We ran PET-MAD-S 1.6 (machine-learned potential) on cubic cadmium mercury selenide (CdHg3Se4) (P-43m) ((001) in-plane biaxial strain of -1%) and found that its wavenumber of the lowest-lying optical phonon at the Brillouin zone centre (negative if imaginary) is 11.37 cm^-1.

We ran HSE06 on hexagonal O1 Se1 W1 (P-6m2) (-1.5% [0001] uniaxial strain) (remark: doubtful: the step to a band edge, which was taken from another method's bands, may not hold here) and found that its calculated E_gap is 0.00 eV.

In the lab, unstrained ZnS (15R, R3m) shows a = 3.82, c = 46.8 Å (hexagonal axes). In the lab, unstrained ZnS (α (hexagonal), P63mc) shows a density of 4.09 g/cm³ (theoretical density). When 15R-ZnS (R3m) (-3.6% [11-20] uniaxial strain) is calculated with PBEsol, the unit-cell parameter a is 3.795 angstrom, the lattice constant c is 46.79 angstrom, the calculated density is 4.271 g/cm3, the average nearest-neighbor distance ⟨dNN⟩ is 2.305 angstrom, the shortest S–neighbor distance in the first coordination shell is 2.304 angstrom and the distance from S to its farthest first-shell neighbor is 2.319 angstrom.

When Co (Fm-3m) is measured, the volume is 11.17 Å³/atom (diffraction). When fcc Co is calculated with PBE+D2, the cell volume per atom is 10.4 Å³ per atom.

We ran r²SCAN on Y2Sc3N5 (R-3m) (remark: doubtful: it includes the strain energy of another functional's geometry) and found that its heat of formation is -2.07 eV per atom.

In experiments on unstrained HfO2 (monoclinic, P21/c), the smallest direct gap is 5.61 eV (powder, 300 K, diffuse reflectance). We ran mBJ on t-HfO2 (-1% [001] uniaxial strain) and found that its calculated Eg (direct) is 6.432 eV.

When trigonal Co-Ag-Cu compound Co5Ag2Cu (P3m1) is calculated with PBEsol, the cell volume per atom is 12.3 Å³ per atom.

We ran AM05 on monoclinic Ge3 Ir2 Ni2 Si1 (Pm) (at a pressure of 8 GPa) (remark: doubtful: the k-mesh, or the interpolation on it, may be too coarse) and found that its N(E) within ~0.2 eV of EF is 0.350 states/eV per atom.

When hexagonal Sc-Sn compound Sc5Sn3 (P63/mcm) is calculated with MS2, the N(E) within ~0.4 eV of EF is 0.665 states/eV per atom.

We ran PBE+D3(BJ) on trigonal Ga1 In3 S1 Se3 (P3m1) ((0001) in-plane biaxial strain of +1.5%) and found that its unit-cell parameter a is 3.977 angstrom, its lattice constant c is 16.24 angstrom, its calculated density is 5.099 g/cm3, its average nearest-neighbor distance ⟨dNN⟩ is 2.597 angstrom, its shortest S–neighbor distance in the first coordination shell is 2.554 angstrom and its distance from S to its farthest first-shell neighbor is 2.554 angstrom.

We ran PBEsol on rhombohedral B1 Fe1 O3 (R-3c) (fixed ScBO3 cell) and found that its wavenumber of the lowest-lying optical phonon at the Brillouin zone centre (negative if imaginary) is -50.80 cm^-1.

We ran r²SCAN on tetragonal C1 In2 K1 Sb1 (P4mm) ((001) in-plane biaxial strain of +3%) and found that its cell volume per atom is 28.9 Å³ per atom.